Calculated properties

## Cd4SSeTe2 [Pmm2]
GGA-PBE results
lowest zone-center optical phonon frequency (negative if imaginary): -41.38 1/cm

## AlBN2 [P-4m2, no. 115]
r²SCAN results
volume: 8.1 Å^3/atom

## tetragonal strontium stannate, +3% equibiaxial strain in (100), other strain components zero
r²SCAN results
average nearest-neighbor distance: 2.203 angstrom
shortest Sn nearest-neighbour distance: 2.075 angstrom
longest Sn bond length in the first coordination shell: 2.122 angstrom

## Sn3SiC2 [P3m1], at 0.5 GPa
GGA-PBEsol results
volume: 18.2 Å^3/atom

## TaNbC [P3m1, no. 156], biaxial ε∥ = +0.75%, (0001) plane
GGA-PBEsol results
strain component in the direction normal to (0001): -0.418 %

## ordered Li3OCl0.5Br0.5 [P4/mmm, no. 123]
DFT-LDA results
E_f: -2.00 eV per atom

## diamond-cubic germanium [Fd-3m, no. 227]
r²SCAN results
volume: 22.9 Å^3/atom
experimental value: volume 22.63 Å³/atom (diffraction)

## ordered Sc0.25Ga0.25Al0.5N [P-42m, no. 111], biaxial ε∥ = -1.6%, (001) plane
GGA-PBEsol results
unit-cell parameter a: 4.439 angstrom
unit-cell parameter c: 4.650 angstrom
crystallographic density Dx: 4.072 g/cm³
average nearest-neighbor distance: 1.929 angstrom
shortest N nearest-neighbour distance: 1.903 angstrom
longest N bond length in the first coordination shell: 2.045 angstrom